Computed values

## CsCl-type lithium auride
derived from the RPA on formation and cohesion (on PBEsol's orbitals) results
random-phase approximation (RPA) formation energy E_f normalized per Li atom: -1.00 eV

## TiOsSb (P4/nmm)
r2SCAN+rVV10 results
E_form: -0.32 eV/atom

## ZrMnCoIr (F-43m)
r2SCAN results
atomic volume: 15.4 Å^3/atom

## lithium tetrahydridoborate (R3m)
PBE results
E_form: -0.32 eV/atom
experimental value: LiBH4 (Pnma): formation enthalpy -184 kJ/mol (298 K)

## Hg₃TeI₄ (R3m)
PBE results
density ρ: 4.01 g cm⁻³
decomposition energy ΔEd (compound minus competing phases): 69 meV per atom
cohesive energy (E_coh): 1.24 eV/atom
experimental value: Hg3TeI4 (cubic, F-43m): density 7.03 g/cm³ (experimental; cation-deficient cell Hg2.48Te0.8I3.2)

## Ti₂VN₃ (I4/mmm), ISPIN = 1
r2SCAN results
atomic volume: 9.2 Å^3/atom

## InO(OH) (Pmn21)
r2SCAN+rVV10 results
atomic volume: 9.9 Å^3/atom
experimental value: volume 9.80 Å³/atom (diffraction)

## Na₅VO₄(SO₄) (P2₁), gap: HSE06, wavelength: 589, thickness: 500
an independent-particle absorption spectrum (r2SCAN, shifted to HSE06's gap) results
calculated absorption onset relative to the band gap: 0.00 eV
real part of the complex refractive index at 589 nm: 1.60
589 nm birefringence: 0.010

## potassium hexafluoroarsenate(V) (R-3m)
r2SCAN0 results
net spin moment: 0.00 Bohr magnetons per atom

## RbCo2H6 (Fd-3m)
r2SCAN results
E_form: -0.07 eV/atom

## Tm₂LuScO₆ (R3)
r2SCAN results
density ρ: 8.24 g cm⁻³
decomposition energy ΔEd (compound minus competing phases): 52 meV per atom

## rutile CrO2 (P42/mnm)
r2SCAN results
density ρ: 4.94 g cm⁻³
decomposition energy ΔEd (compound minus competing phases): -36 meV per atom
cohesive energy (E_coh): 5.24 eV/atom
D(EF): 0.14 per eV per atom
experimental value: density 4.9 g/cm³, cohesive energy 5.16 eV per atom

## digallium pentatelluride (I4/m), ISPIN = 1
r2SCAN results
density ρ: 5.62 g cm⁻³
cohesive energy (E_coh): 2.73 eV/atom
experimental value: Ga2Te5 (tetragonal, I4/m): density 5.85 g/cm³ (single crystal, directly measured density)

## BiTh₂ON (Cccm)
r2SCANh results
calculated smallest direct band-gap energy Eg,dir: 1.10 eV
density ρ: 10.76 g cm⁻³
decomposition energy ΔEd (compound minus competing phases): -81 meV per atom

## LiTlS₂ (I-42d)
r2SCAN+rVV10 results
calculated smallest direct band-gap energy Eg,dir: 1.59 eV

## NaNi(SO4)F (C2/c)
r2SCAN results
average Na binding energy: 4.94 eV/atom
relative volume increase over the lattice with all sodium extracted: 13.9 %
average voltage for complete sodium deintercalation: 4.94 V
energy of the fully Na-extracted structure relative to competing phases: 75 meV per atom
energy above hull (E_hull) of the Na-free host framework: 75 meV per atom

## sodium lithium carbonate (P-62m)
DD-r2SCANH results
calculated E_gap: 9.22 eV

## NaBiMn₂O₆ (R3)
r2SCAN+U results
maximum local magnetic moment: 2.73 Bohr magnetons
saturation magnetization: 0.65 T
unsigned degree of spin polarisation at EF: 100 %
energy advantage of parallel spin alignment over the best alternative arrangement: 10 meV per magnetic atom

## Na₂BeGeO₄ (I-4), vacancy: Na1
two-component LDA results
lifetime of delocalized positrons in the perfect lattice: 162 ps
share of the positron within 2 Å of the missing Na1: 72 %

## Y₂Mg₃Ni₂ (Cmmm)
r2SCAN results
atomic volume: 21.5 Å^3/atom

## TlLaSe₂ (P6₃/mmc)
HSEsol results
atomic volume: 31.2 Å^3/atom

## MoN2H2 (I-42d)
r2SCAN results
E_form: -0.05 eV/atom

## Cd₂Si₂SbAs₃ (C2)
r2SCAN+rVV10 results
atomic volume: 25.1 Å^3/atom

## LiLa₃As₂Te₃ (P6₃/mcm)
PBE results
density ρ: 6.59 g cm⁻³
cohesive energy (E_coh): 4.38 eV/atom
D(EF): 0.20 per eV per atom

## HgS (P3221)
PBE results
calculated E_gap: 1.83 eV
experimental value: band gap 2.1 eV (red form)

## Na₂Pt₂SnSi (P2₁)
r2SCAN results
atomic volume: 22.8 Å^3/atom

## Sr₂Cu₃Fe₃O₈ (P-3)
r2SCAN results
remark: the magnetic order is undecided
maximum local magnetic moment: 3.77 Bohr magnetons
saturation magnetization: 0.22 T
energy advantage of parallel spin alignment over the best alternative arrangement: -328 meV per magnetic atom

## LiClO₄·H₂O (C2)
r2SCAN+rVV10 results
net spin moment: 0.00 Bohr magnetons per atom

## KSn₂IrS₆ (C2/m)
r2SCAN results
energy release (−ΔE) on reactive uptake of O₂: 4.03 eV per molecule
first-step O₂ uptake by mass: 14.5 %

## NaPt3Pb2 (P63/mmc)
r2SCAN+rVV10 results
net spin moment: 0.00 Bohr magnetons per atom

## AgBaF₆ (C2/m)
r2SCAN results
atomic volume: 14.9 Å^3/atom

## CoAlO₃ (C2/m)
r2SCAN+U results
net spin moment: 0.00 Bohr magnetons per atom